DFT results

r2SCAN+U gives FeMnLaBaO6 (No. 146) a density of 6.66 g/cm³ and an energy above competing phases of 33 meV/atom.
DFT-r2SCAN gives SnBaSb2S6 (No. 163) a magnetic moment of 0.00 μB per atom.
DFT-r2SCAN predicts that Ir2CoMn (No. 139) has a formation energy of -0.17 eV per atom.
DFT-r2SCAN predicts that RhPd7Se4S4 (No. 81) has a density of 7.19 g/cm³, an energy above competing phases of 57 meV/atom and a cohesive energy of 3.89 eV/atom.
DFT-r2SCAN gives AlCoB (No. 38) a volume of 9.6 Å³ per atom.
r2SCAN+U predicts that VMn2Mg2O5 (No. 71) has a formation energy of -2.42 eV per atom.
DFT-r2SCAN gives MnNb4C4 (No. 87) a density of 7.19 g/cm³, an energy above competing phases of 45 meV/atom, a cohesive energy of 7.14 eV/atom and a states at Fermi level of 0.22 per eV per atom.
DFT-r2SCAN predicts that WY3N5 (No. 186) (NM calculation) has a density of 6.31 g/cm³ and a cohesive energy of 6.46 eV/atom.
DFT-r2SCAN gives millerite (nickel(II) sulfide) (No. 160) a bulk modulus of 74 GPa. Experiment gives it a bulk modulus of 111 GPa (single crystal, single-crystal X-ray diffraction to 34.7 GPa).
DFT-r2SCAN gives LaVMn2 (Cmcm) a volume of 20.9 Å³ per atom.
DFT-r2SCAN gives WSc2N4 (No. 63) a volume of 12.4 Å³ per atom.
PBEsol+DMFT at 600 K with a fixed double counting, paramagnetic gives Al8Fe4La (No. 1) (double counting: fixed, kelvin: 600) an instantaneous local moment by DMFT of 2.37 μB.
DFT-r2SCAN predicts that TiCu2O5 (No. 1) has a formation energy of -1.59 eV per atom.
DFT-r2SCAN predicts that WRhYO6 (No. 14) has a density of 7.36 g/cm³, an energy above competing phases of 74 meV/atom and a cohesive energy of 6.20 eV/atom.
PET-OMATPES, in a cluster expansion on structures that the potential relaxed and DFT didn't gives CoMnO4H (No. 6) (pair: Co Mn) (remark: or higher) a temperature of full disorder by a learned potential's cluster expansion of 4000 K.
r2SCAN+DMFT at 600 K with a fixed double counting, paramagnetic predicts that Mo3V2N6 (No. 193) (double counting: fixed, bands: r2scan, kelvin: 600) has a paramagnet's gap by DMFT of 0.0 eV.
the RPA on formation and cohesion (on r2SCAN's orbitals) gives Ni4ScP2 (No. 136) a formation energy by the RPA of -0.77 eV per atom and a cohesive energy by the RPA of 4.72 eV per atom.
r2SCAN+rVV10 predicts that the W3As4Se12 (10-13) surface (No. 157) (remark: may be polar) has a surface energy of 0.58 J/m².
DFT-r2SCAN predicts that IrPbO4 (No. 1) has a volume of 12.7 Å³ per atom.
DFT-r2SCAN gives a (110) slab of CuSbSe2 (copper antimony diselenide) (No. 36) a surface energy of 0.24 J/m².
r2SCAN+U+rVV10 predicts that MoF3 (molybdenum trifluoride) (No. 167) has a bulk modulus of 37 GPa.
DFT-r2SCAN predicts that Pt3CuIn2 (P6/mmm) has a magnetic moment of 0.00 μB per atom.
r2SCAN+rVV10 gives SnSe2 (tin diselenide) (No. 72) (NM calculation) a density of 4.70 g/cm³ and a cohesive energy of 3.29 eV/atom. When SnSe2 (P-3m1) is measured, the cohesive energy is 3.03 eV per atom (heats of formation). When SnSe2 (trigonal, P-3m1) is measured, the density is 6.01 g/cm³.
DFT-r2SCAN predicts that Pt3NiCo4 (No. 139) has a magnetic moment of 1.25 μB per atom.